Calculated properties

We ran DFT-r2SCAN on triclinic CoFeGeSiTaW (P1) and found that its volume is 14.6 Å³ per atom. When the orthorhombic Fe-Ga-Al compound Fe4GaAl3 (112) surface (Pmmm) is calculated with DFT-r2SCAN, the work function is 4.72 eV. We ran DFT-r2SCAN on rhombohedral ScHf2N (scandium hafnium nitride) (R3m) and found that its net moment is 0.00 μB per atom. We ran r2SCAN+rVV10 on cubic K-Ba-Ir compound KBa12Ir4 (Im-3) and found that its energy of formation is -0.07 eV per atom. When triclinic Ca3Li6MgN8P2 (P1) is calculated with DD-RSH-CAM, the calculated excess of the least direct gap over the band gap by DD-RSH-CAM is 0.14 eV. We ran DFT-r2SCAN on the (121) surface plane of orthorhombic Fe2O3 (iron oxide) (Imm2) (remark: may be polar) and found that its surface energy is 0.92 J/m². Experiment gives Fe2O3 (haematite, R-3c) a mean surface energy of 1.357 J/m² (surface free energy in vacuo). When rhombohedral H2O6Sc2SeY2 (R-3m) is calculated with vdW-DF-cx, the energy of formation is -2.85 eV per atom. We ran DFT-r2SCAN on trigonal LaO6TeY (P321) and found that its volume is 14.6 Å³ per atom. We ran DFT-r2SCAN on tetragonal CaEr3Co7Si7 (calcium erbium cobalt silicide) (P4/nmm) and found that its shear modulus is 82 GPa and its Young's modulus is 192 GPa. We ran DFT-r2SCAN on a neutral oxygen monovacancy in alpha-Cs2MoO4 (μ_O at the O-rich limit) and found that its defect formation energy is 4.92 eV. We ran DFT-r2SCAN on tetragonal Ge2Na2OTi2 (I4/mmm) and found that its density is 3.91 g/cm³, its energy above competing phases is 89 meV/atom, its cohesive energy is 4.19 eV/atom and its states at Fermi level is 0.49 per eV per atom. We ran an optimally tuned hybrid (PBE-based) on MgZn3O4 (Cmcm) and found that its tuned share of exact exchange at short range is 29.4 % and its spread of the Wannier function that it's tuned on is 0.95 Å². We ran DFT-r2SCAN on Mg2PdO4 (P4122) and found that its energy of formation is -1.97 eV per atom. When tetragonal DyPaO4 (dysprosium protactinium oxide) (P4_2/mmc) is calculated with DFT-r2SCAN, the volume is 12.8 Å³ per atom. When kagome Fe3Sn2 (R-3m) is calculated with DFT-r2SCAN, the calculated band gap is 0.00 eV. When MgSiP2 (Pna21) is calculated with r2SCAN+rVV10, the volume is 20.8 Å³ per atom. Measurements on MgSiP2 (I-42d) find a volume of 20.65 Å³/atom (diffraction). We ran DFT-r2SCAN on rhombohedral Ti2AlC (titanium aluminum carbide) (R-3m) and found that its volume is 14.4 Å³ per atom. We ran DFT-r2SCAN on tetragonal CsCu2S2 (cesium copper sulfide) (I4/mmm) and found that its bulk modulus is 43 GPa. When orthorhombic Na5Au3Hf4O12 (sodium gold hafnium oxide) (Cmcm) is calculated with DFT-r2SCAN, the shear modulus is 42 GPa and the Young's modulus is 109 GPa. When monoclinic Al2In4P8SiZn (P2) is calculated with DFT-HSE06, the calculated least direct gap is 1.97 eV and the calculated band gap with spin-orbit coupling is 1.96 eV. When Sc3Ge6SbTe12 (P-1) is calculated with DFT-r2SCAN, the density is 5.64 g/cm³, the energy above competing phases is 60 meV/atom and the cohesive energy is 3.45 eV/atom. We ran DFT-HSE06 on triclinic La3Ga3Mo2O12 (lanthanum gallium molybdenum oxide) (P1) and found that its calculated band gap is 2.79 eV. We ran DFT-r2SCAN on monoclinic BaGd7HO15Sc8 (Cm) and found that its volume is 17.9 Å³ per atom. When cubic Rh4Zr3Te4 (rhodium zirconium telluride) (P-43m) is calculated with DFT-r2SCAN, the bulk modulus is 114 GPa. When tetragonal Y2NiSb2 (yttrium nickel antimonide) (P-4m2) is calculated with DFT-r2SCAN, the calculated band gap is 0.00 eV. When hexagonal La-Y-Ir-Ga compound La3Y3IrGa2 (P-62m) is calculated with DFT-PBEsol, the net moment is 0.00 μB per atom. When monoclinic Cu2Nb8O21 (copper niobium oxide) (C2/m) is calculated with DFT-HSE06, the calculated least direct gap is 2.14 eV. We ran r2SCAN+rVV10, against HSE06's band edges on hydrogen in an interstitial position in cubic MgPo4Zn3 (P-43m) and found that its defect's donor level, below the conduction-band bottom is 0.05 eV, its defect's acceptor level, above the valence-band top is 0.74 eV, its defect's deepest level, from the nearer band edge is 0.05 eV and its formation energy of interstitial H⁺ at the valence-band top is 1.21 eV. When rhombohedral AgAs27IIn27 (R3) is calculated with DFT-HSE06, the density is 5.53 g/cm³ and the energy above competing phases is 24 meV/atom. We ran r2SCANh on orthorhombic Hf3N2O3 (Cmcm) and found that its calculated band gap is 4.49 eV. We ran the study of doping limits (r2SCAN+rVV10, against HSE06's band edges) on K2P3 (Fmmm) and found that its p-type doping limit above the valence-band top is -0.61 eV and its n-type doping limit below the conduction-band bottom is -0.52 eV. We ran r2SCAN+rVV10 on hexagonal Mo10Nb4P7S14 (P6_3) and found that its density is 5.54 g/cm³, its energy above competing phases is 30 meV/atom, its cohesive energy is 5.39 eV/atom and its states at Fermi level is 0.22 per eV per atom.